Simulation summary

Crystal, Space group, Case, Method, Remark, Result, measured
Ta₂MnPd₉, "I4/mmm, #139", uniaxial strain ∥ [100]: -1.2%, DFT (r2SCAN), not the ground state, total magnetic moment per atom 0.4 μ_B/atom, -
Bi₆S₂Te₇, "C2/m, #12", -, MACE-MPA-0+D3(BJ) (machine-learned potential), -, lowest optical-branch frequency at the BZ center (negative for an imaginary mode) 34.49 cm-1, -
La₂Cd₂Ge, "Cmcm, #63", uniaxial strain ∥ [100]: +1.5%, vdW-DF2, -, calculated bandgap 0.0 eV, -
Pt₃Ni, "P4/mmm, #123", -, WC, -, total magnetic moment per atom 0.3 μ_B/atom, -
Fe₂PtB₂, "P4/mbm, #127", keeping the Fe₂NiB₂ lattice, hybrid DFT (HSE06), -, total magnetic moment per atom 1.0 μ_B/atom, -
Ti₆Tl₂O, "Fm3̄m, #225", -, DFT-PBEsol, -, compression modulus 140 GPa, -
copper indium diselenide (CuInSe₂), "Cmmm, #65", "P2/m ordered phase, 67% dissimilar pairs", DFT (r2SCAN), -, density of states N(E) averaged over approximately EF ± 0.4 eV 0.368 states/eV per atom, -
Sc₄Sb₂AsP, "P3̄m1, #164", -, MACE-MPA-0 (machine-learned potential), -, compression modulus 74 GPa, -
Mg₃HfTi₂Ag₆, "Cmmm, #65", uniaxial strain ∥ [100]: +1%, MS-PBEl, -, density of states N(E) averaged over approximately EF ± 0.4 eV 0.586 states/eV per atom; spin polarization P close to the Fermi level 15.78 %; largest atomic spin magnetic moment 0.968 μB, -
Rb₃K₂LiSb₂, "R3̄m, #166", -, DFT-PBEsol, doubtful, hole effective mass (harmonic mean over directions) 1.348 m_e, -
GaAlP2, P3m1, "+2% biaxial strain in the (0001) plane, other dimensions held", DFT-PBEsol, doubtful, average electronic part of the relative permittivity 9.625; n∞ (orientational average) 3.102, -
Rh5Co, P2/m, spins parallel, DFT-PBEsol, -, lattice parameter a 4.578 Å; lattice constant b 2.652 Å; length of lattice vector c 6.463 Å; mass per unit volume 12.14 g/cc; nearest-neighbor distance averaged over all atoms 2.609 Å, -
TaVSi₂As₂, "P4mm, #99", under biaxial strain of +3.6% in the (110) plane, DFT (LDA), -, density of states N(E) averaged over approximately EF ± 0.2 eV 0.264 states/eV per atom; E_strain 45.22 meV atom⁻¹; average in-plane stress (σxx + σyy)/2 (tensile > 0) 12.64 GPa, -
Ir4HgIn3, P4/mmm, -, DFT (LDA), -, density of states N(E) averaged over approximately EF ± 0.2 eV 0.292 states/eV per atom, -
brookite titanium dioxide, -, +1.5% biaxial (001) strain at constant perpendicular cell length, DFT-PBEsol, -, electron band mass 1.77 m_e, "unstrained TiO2 (anatase, I41/amd): electron mass = 1 m_e (smallest effective mass, slightly oxygen-deficient)"
KYIn₂I₆, "R3, #146", -, r²SCANh, -, calculated direct band gap 3.474 eV, -
URh2Ge2, I4/mmm, -, hybrid DFT (HSE06), -, density of states N(E) averaged over approximately EF ± 0.4 eV 0.309 states/eV per atom; largest atomic spin magnetic moment 2.351 μB, -
Hf₂RhAu₃, "P4mm, #99", -, DFT (r2SCAN), -, V/N 18 A^3/atom, -
Sc₃Ga, "P6₃/mmc, #194", -, hybrid DFT (HSE06), -, calculated bandgap 0.0 eV, -
B2 MnPd, Pm-3m, -3% biaxial strain in the (111) plane, PBEsol+DMFT, not the ground state, largest screened d-shell local moment in the paramagnetic phase 3.882 μB; instantaneous d-shell moment (maximum over sites) 3.970 μB, -
W₄IrRh₃, "Fmm2, #42", -, DFT-PBEsol, -, formation energy -0.2 eV atom⁻¹, -
dhcp Al, P63/mmc, -, DFT (LDA), -, V/N 16 A^3/atom, Al (Fm-3m): volume = 16.60 Å³/atom (diffraction)
MnIrPt₆, "I4/mmm, #139", under biaxial strain of +1.2% in the (001) plane, DFT (r2SCAN), -, V/N 15 A^3/atom, -
Hf₃TiO₈, "Cmmm, #65", -, DFT-PBEsol, -, V/N 10 A^3/atom, -
LaNd2SnO, P4/mmm, -, SevenNet-0 (machine-learned potential), -, Hill shear modulus 17.26 GPa; Young's modulus (Voigt–Reuss–Hill average) 48.02 GPa; elastic modulus C11 115.4 GPa; elastic modulus C12 56.54 GPa; elastic modulus C13 53.03 GPa; elastic modulus C33 108.3 GPa, -
Ge2TeSe6, C2/m, -, r²SCAN+rVV10, -, shortest Te–neighbor distance in the first coordination shell 2.772 Å; d_max from Te to its first coordination shell 2.780 Å, -
Ba₂C₂I, "C2/c, #15", -, SevenNet-0 (machine-learned potential), doubtful: it relaxed to a cell whose proportions differ from the given one's by over 8%, Hill shear modulus 7.66 GPa; Young's modulus (Voigt–Reuss–Hill average) 20.92 GPa; Poisson's ratio (Hill) 0.365; vL (polycrystal) 2.896 km s⁻¹; polycrystalline shear wave velocity 1.335 km s⁻¹; ΘD (elastic) 139.8 K, -
KLiCd₃O₄, "Cm, #8", keeping the KLiZn₃O₄ lattice, DFT-PBEsol, -, electron band mass 0.25 m_e, -
antifluorite magnesium germanide, -, +2% biaxial (111) strain at constant perpendicular cell length, vdW-DF2, -, E_strain 5.819 meV atom⁻¹; average in-plane stress (σxx + σyy)/2 (tensile > 0) 1.983 GPa, -
Ti₄O₅, "I4/m, #87", under biaxial strain of -2% in the (100) plane, GFN1-xTB (tight binding), -, V/N 11 A^3/atom, -
Pb₄HgTe₅, "C2/m, #12", -, DFT-PBEsol, -, formation energy -0.3 eV atom⁻¹, -
uranium diantimonide (USb₂), "Pnma, #62", -, HSE12s, -, calculated bandgap 0.0 eV, "USb2 (P4/nmm): band gap = 0 eV (a metal, no gap)"